At the DFT (PBEsol) level, WMo in Cmmm, no. 65 shows a near-Fermi-level density of states (DOS, window half-width ≈ 0.2 eV) of 0.528 states/eV per atom and a ⟨vF⟩ of 7.970 10⁵ m/s.

At the DFT-LDA level, Zr2TiS6 in P-3m1, no. 164 shows an average volume per atom of 17.2 Å^3/atom.

At the DFT (PBEsol) level, BaMg3Al2Nb2O12 in I4mm (remark: doubtful) shows a directionally averaged hole effective mass (harmonic mean) of 1.217 m0.

According to DFT (PBE), zirconium silicate (ZrSiO4) in F-43m, no. 216 (on the lattice of GeSiO4) has a CBM effective mass of 0.67 m0.

According to DFT (PBEsol), pyrite-type ruthenium ditelluride (remark: without LO-TO splitting) has a highest Γ-point phonon frequency of 235 cm-1. When it is measured, the highest zone-centre phonon is 247 cm⁻¹ (single crystal, 80 K, far-infrared reflectance peak).

At the DFT-LDA level, RbCaHfNbO6 in F-43m (on the lattice of KCaHfNbO6) shows a CBM effective mass of 0.46 m0.

According to PET-OMat-S (machine-learned potential), PtNi3 in Pmmm, no. 47 (+2.4% uniaxial strain along [010]) has a ΔE vs. the undeformed cell of 2.955 meV/atom and an applied uniaxial stress (σ > 0 for tension) of 3.366 GPa.

At the PET-MAD-S 1.6 (machine-learned potential) level, lead zirconate (PbZrO3) in P4mm, no. 99 (-2% biaxial strain in the (001) plane) shows a frequency of the lowest Γ-point optical mode (negative values denote imaginary frequencies) of -40.92 cm-1.

According to DFT (PBE), LuNbO4 in P-4m2 has an average volume per atom of 11.5 Å^3/atom.

At the DFT (PBE) level, Na3VSb2Cl2 in Fmm2 (remark: doubtful) shows a near-Fermi-level density of states (DOS, window half-width ≈ 0.2 eV) of 0.187 states/eV per atom and a DOS spin polarization near EF of 54.53 %.

At the SevenNet-0 (machine-learned potential) level, KLiNb2Se4 in P-3m1, no. 164 (+1% uniaxial strain along [11-20]) shows an average volume per atom of 20.9 Å^3/atom.

According to PBE+D3(BJ), gallium arsenide (GaAs) (-3% uniaxial strain along [111]) has a ΔE vs. the undeformed cell of 8.272 meV/atom and an applied uniaxial stress (σ > 0 for tension) of -3.803 GPa.

At the HSE06 hybrid DFT level, thallium indium disulfide-III shows a calculated lowest direct bandgap of 1.954 eV. As measured, TlInS2 (layered, C2/c) has a smallest direct gap of 2.58 eV (10 K, absorption and reflection spectroscopy).

According to DFT (PBEsol), vanadium dioxide (VO2) in I41/amd, no. 141 (remark: doubtful) has an average volume per atom of 10.7 Å^3/atom. Experimentally, VO2 (P21/c) has a volume of 9.79 Å³/atom (diffraction).

At the PET-OMat-S (machine-learned potential) level, Ru5Co3Al8 in Pmmm, no. 47 shows a frequency of the lowest Γ-point optical mode (negative values denote imaginary frequencies) of 100.3 cm-1.

At the DFT (PBEsol) level, Zn4Te3S in P-43m, no. 215 (-0.8% biaxial strain in the (001) plane) shows a directionally averaged hole effective mass (harmonic mean) of 0.204 m0, a ΔE vs. the undeformed cell of 0.989 meV/atom and a mean biaxial stress (tension positive) of -0.592 GPa.

At the DFT (PBE) level, InAlO3 in I4/mcm shows a mass density of 6.139 g/cm³, an average nearest-neighbor distance ⟨dNN⟩ of 1.957 Å, an a of 5.332 Å, a unit cell dimension c of 7.222 Å and an average nearest-neighbor distance at the 4-coordinate In site of 2.235 Å.

At the PET-MAD-S 1.6 (machine-learned potential) level, SnGe2TiO8 in Cmm2, no. 35 shows a VRH shear modulus G of 123.1 GPa and an E_VRH of 312.3 GPa.

According to DFT-LDA, GaAl2N3 in Cm, no. 8 (+0.75% biaxial strain in the (010) plane) has a CBM effective mass of 0.27 m0.

According to RPBE, MgZn2O3 in Cm, no. 8 has a directionally averaged hole effective mass (harmonic mean) of 0.697 m0.

According to DFT (PBEsol), In2GaP3 in P3m1, no. 156 has an elastic constant C33 of 140.5 GPa, an elastic constant C44 of 32.35 GPa, a ν (Hill average) of 0.280, an estimated Vickers hardness (empirical correlation) of 5.523 GPa, a polycrystalline P-wave velocity of 5.101 km/s and an aggregate shear-wave velocity VS of 2.821 km/s.

At the AM05 level, TiMo in R-3m, no. 166 (at 3 GPa) shows a calculated E_gap of 0.00 eV.

At the PET-OMat-S (machine-learned potential) level, MgHg5S6 in Cm, no. 8 shows a frequency of the lowest Γ-point optical mode (negative values denote imaginary frequencies) of 25.17 cm-1.

According to GW (G0W0 from LDA), GaAlN2 in P3m1 has a calculated lowest direct bandgap of 4.373 eV.

According to MACE-MPA-0 (machine-learned potential), MnFePtNi9 in P3m1, no. 156 (-2.4% biaxial strain in the (0001) plane) has a ΔE vs. the undeformed cell of 19.89 meV/atom and a mean biaxial stress (tension positive) of -12.14 GPa.

According to r2SCAN meta-GGA, an isolated sheet of Hf2SnS3Se3 has a CBM effective mass of 0.38 m0.

According to DFT (PBEsol), Hf2SiGeO8 in P2/m, no. 10 has an aggregate shear-wave velocity VS of 4.019 km/s and a Debye temperature derived from elastic moduli of 608.5 K.

According to SevenNet-0 (machine-learned potential), β-germanium nitride (+2.4% biaxial strain in the (0001) plane) has an average volume per atom of 13.2 Å^3/atom.

At the MACE-MPA-0 (machine-learned potential) level, In2GaAlSe6 in R3, no. 146 shows an average volume per atom of 24.2 Å^3/atom.

According to DFT (PBE), KNiP3O9 in R3 (-1.5% biaxial strain in the (11-20) plane) has a largest local magnetic moment (spin contribution) of 1.650 μB, a ΔE vs. the undeformed cell of 2.278 meV/atom and a mean biaxial stress (tension positive) of -1.292 GPa.

According to DFT (PBEsol), HgTe5 in Pmna has an average volume per atom of 30.9 Å^3/atom.

According to HSE06@PBE, a sheet of LiBr (+3.2% biaxial strain in its plane) has a calculated lowest direct bandgap of 6.356 eV.